DFT results

Q: What does r2SCAN meta-GGA give for monoclinic VPO4F (C2/c, no. 15)?
A: The formation energy is -2.60 eV/atom.

Task: estimate the r2SCAN meta-GGA result for a (01-11) slab of trigonal Zn2MoHf3 (P-3m1, no. 164).
Answer: work function 3.79 eV

Q: What does r2SCAN meta-GGA give for orthorhombic AlSc3B4 (Pmmm, no. 47)?
A: The shear modulus is 141 GPa and the Young's modulus is 320 GPa.

Task: estimate the r2SCAN, from the optical spectrum result for Ca3AuN (Pm-3m).
Answer: plasma energy of the free electrons 3.50 eV

Task: estimate the r2SCAN+D4 result for trigonal Nb2C (P-3m1, no. 164).
Answer: bulk modulus 234 GPa

Task: estimate the r2SCAN meta-GGA result for CaCu5-type Fe5Y.
Answer: density 6.82 g/cm³, energy above competing phases 21 meV/atom, cohesive energy 4.57 eV/atom and states at Fermi level 0.81 per eV per atom

Task: estimate the r2SCAN meta-GGA result for monoclinic VNiO4 (C2/c, no. 15).
Answer: largest atomic moment 0.89 μB, magnetisation 0.00 T and lead of parallel spins over the best other order -2 meV per magnetic atom

Q: What does r2SCAN, for the best-conducting or the mean polarisation give for orthorhombic FeMn3Ge2 (Ibam, no. 72) (remark: above a zero of ε1 at 0.91 eV that is too damped to count)?
A: The energy of the lowest plasmon for the best-conducting or the mean polarisation is 17.60 eV.

Task: estimate the HSE06 hybrid DFT result for Tm6MnSn2S14 (P3) (remark: 4f levels left out).
Answer: computed band gap 2.30 eV

Q: What does HSE06 hybrid DFT give for CuIn3Se5 (P1)?
A: The lattice thermal conductivity along a at 300 K by the Boltzmann equation in HSE06 is 2.62 W/(m K), the lattice thermal conductivity along b at 300 K by the Boltzmann equation in HSE06 is 2.73 W/(m K), the lattice thermal conductivity along c at 300 K by the Boltzmann equation in HSE06 is 3.28 W/(m K), the free path beyond which half of the heat is carried at 300 K by the Boltzmann equation in HSE06 is 86.8 nm, the mean lattice thermal conductivity with one isotope of each element at 300 K by the Boltzmann equation in HSE06 is 2.80 W/(m K) and the share of the heat-carrying phonons' scattering that is by four-phonon collisions at 300 K by the Boltzmann equation in HSE06 is 13.8 %.

Task: estimate the r2SCAN meta-GGA result for a (102) slab of tetragonal Al2Ir3Ti (P4/mmm, no. 123).
Answer: work function 4.19 eV

Q: What does the bands' velocities (r2SCAN, with PBEsol's spin-orbit correction) give for Y2SiTe (R-3m)?
A: The plasma energy in r2SCAN is 1.77 eV.

Q: What does r2SCANh, of the electrons alone, at long wavelengths give for CsTlO2 (P63/mmc)?
A: The birefringence is 0.237 and the refractive index is 2.195.

Q: What does r2SCAN meta-GGA give for Ca13Pr2 (P-1) (remark: 4f levels left out)?
A: The computed band gap is 0.00 eV.

Task: estimate the G₀W₀@r2SCAN result for Cu4Au3Al2 (P-1).
Answer: lifetime of electrons at 2 eV by G0W0 17.9 fs, inelastic mean free path of electrons at 2 eV by G0W0 14.8 nm, inelastic mean free path of electrons at 5 eV by G0W0 3.5 nm, lifetime of holes at 2 eV by G0W0 20.3 fs and inelastic mean free path of holes at 2 eV by G0W0 4.3 nm

Q: What does r2SCAN meta-GGA give for rock-salt CaO (Fm-3m) (remark: without LO-TO splitting)?
A: The highest zone-center phonon is 284 cm-1.
As measured, it has a highest zone-centre phonon of 311 cm⁻¹.

Q: What does r2SCAN+rVV10 give for cubic Hg6Sb5Br7 (Pa-3, no. 205)?
A: The magnetic moment is 0.00 μB/atom.

Q: What does r2SCAN with independent particles and HSE06's gap, at 589 nm give for orthorhombic TaPaO5 (Pbcm, no. 57)?
A: The birefringence at 589 nm, if that lies below the direct gap is 0.112 and the refractive index at 589 nm, if that lies below the direct gap is 2.13.

Q: What does HSE06 hybrid DFT give for tetragonal ordered In0.75Ga0.25Sb (I-42m, no. 121)?
A: The computed least direct gap is 0.43 eV.

Task: estimate the r2SCAN meta-GGA result for a (0001) slab of rhombohedral Y2NaF7 (R-3m, no. 166).
Answer: surface energy 0.49 J/m2

Task: estimate the r2SCAN+U result for tetragonal MnHgMg6O8 (P4/mmm, no. 123).
Answer: largest atomic moment 4.03 μB, magnetisation 0.00 T and lead of parallel spins over the best other order -67 meV per magnetic atom

Q: What does HSE06+D3 give for hexagonal SiS2 (P63mc, no. 186)?
A: The computed band gap is 2.08 eV.

Task: estimate the HSE06 hybrid DFT result for triclinic Hf3CeO8 (P1, no. 1).
Answer: computed band gap 3.67 eV

Q: What does r2SCANh give for trigonal Ta2BaO6 (P-31m, no. 162)?
A: The computed band gap is 5.76 eV.
In experiments on Ta2BaO6 (orthorhombic), the band gap is 4.1 eV.